Computed values

According to PET-OMat-S (machine-learned potential), MgGeS2 (space group R-3m) (remark: without LO-TO splitting) has a highest-frequency Γ mode without LO–TO splitting of 264 1/cm.
At the DFT (r2SCAN) level, K1 O2 Sc1 (space group P6₃/mmc) (remark: without LO-TO splitting) shows a highest-frequency Γ mode without LO–TO splitting of 614 1/cm.
At the PET-OMat-S+D3(BJ) (machine-learned potential) level, 1T-SnSe2 (space group P-3m1) (remark: without LO-TO splitting) shows a highest-frequency Γ mode without LO–TO splitting of 246 1/cm.
At the DFT (r2SCAN) level, Ni5 Sc1 (space group F4̄3m) (-0.8% biaxial strain in the (111) plane) (remark: without LO-TO splitting) shows a highest-frequency Γ mode without LO–TO splitting of 411 1/cm.
When SiSe2 (Ibam) is measured, the highest zone-centre phonon is 515 cm⁻¹ (bulk chain structure of edge-sharing tetrahedra, Raman). According to rev-vdW-DF2, orthorhombic SiSe2 (space group Ibam) (remark: without LO-TO splitting) has a highest-frequency Γ mode without LO–TO splitting of 484 1/cm.
According to MACE-MPA-0 (machine-learned potential), CdHgZn2S4 (space group R3m) (-1.5% uniaxial strain along [11-20]) (remark: without LO-TO splitting) has a highest-frequency Γ mode without LO–TO splitting of 309 1/cm.
In experiments on unstrained AlAs (zinc blende, F-43m), the highest zone-centre phonon is 363 cm⁻¹ (Raman). At the DFT (PBEsol) level, B8 aluminum arsenide (+1.2% biaxial strain in the (0001) plane) (remark: without LO-TO splitting) shows a highest-frequency Γ mode without LO–TO splitting of 399 1/cm.
According to DFT (PBEsol), Ag2 Pb1 S3 (space group Cmc2₁) (on the lattice of Ag2GeS3) (remark: without LO-TO splitting) has a highest-frequency Γ mode without LO–TO splitting of 204 1/cm.
According to MACE-MPA-0 (machine-learned potential), Al1 La1 Pd1 (space group P6̄m2) (remark: without LO-TO splitting) has a highest-frequency Γ mode without LO–TO splitting of 236 1/cm.
At the rVV10 level, Se1 Sn1 Te1 Zn1 (space group Pmn2₁) (remark: without LO-TO splitting) shows a highest-frequency Γ mode without LO–TO splitting of 230 1/cm.
According to rev-vdW-DF2, stannite Cu2ZnGeS4 (space group I-42m) (remark: without LO-TO splitting) has a highest-frequency Γ mode without LO–TO splitting of 345 1/cm.
According to hybrid DFT (HSE06), In1 Pd3 (space group Pm3̄m) (+0.8% uniaxial strain along [110]) (remark: without LO-TO splitting) has a highest-frequency Γ mode without LO–TO splitting of 194 1/cm.